Simulation summary

Task: estimate the PBE result for AgPt₂IrMo₄ [Pmm2] (under biaxial strain of +1.5% in the (001) plane).
Answer: mean atomic volume 15.8 Å³/atom

Task: estimate the PBEsol result for TiZrBa₂O₆ [P4/mmm].
Answer: mean atomic volume 13.6 Å³/atom

Q: What does PET-OMat-S (machine-learned potential) give for rutile-type CoF₂ (under biaxial strain of -1.2% in the (001) plane)?
A: The mean atomic volume is 12.0 Å³/atom.
In experiments on unstrained CoF2 (P42/mnm), the volume is 11.68 Å³/atom (diffraction).

Q: What does PBE give for AlGaO₃ [Cm]?
A: The mean atomic volume is 10.3 Å³/atom.

Q: What does PBEsol give for Nb₄CN₃ [Cmmm]?
A: The mean atomic volume is 10.9 Å³/atom.

Task: estimate the LDA result for B₂NP [P-6m2].
Answer: mean atomic volume 11.7 Å³/atom

Q: What does MACE-MPA-0 (machine-learned potential) give for ZrHfCaBaO₆ [I-4]?
A: The mean atomic volume is 14.2 Å³/atom.

Q: What does SevenNet-l3i5 (machine-learned potential) give for MgCd2Cu2HgO6 [Cm]?
A: The mean atomic volume is 14.5 Å³/atom.

Q: What does PBE give for ZnBaSbF [P4/nmm]?
A: The mean atomic volume is 24.7 Å³/atom.
When ZnBaSbF (P4/nmm) is measured, the volume is 24.08 Å³/atom (293 K, diffraction).

Task: estimate the PET-OMat-S (machine-learned potential) result for Cd₂PF [R-3m] (external pressure of 2.5 GPa).
Answer: mean atomic volume 16.6 Å³/atom

Q: What does r2SCAN+D3(BJ) give for Sr₃LiSbO₆ [R-3c]?
A: The mean atomic volume is 13.9 Å³/atom.

Q: What does MACE-MPA-0 (machine-learned potential) give for pyrite-type RuO₂?
A: The mean atomic volume is 10.0 Å³/atom.
When RuO2 (P42/mnm) is measured, the volume is 10.46 Å³/atom (diffraction).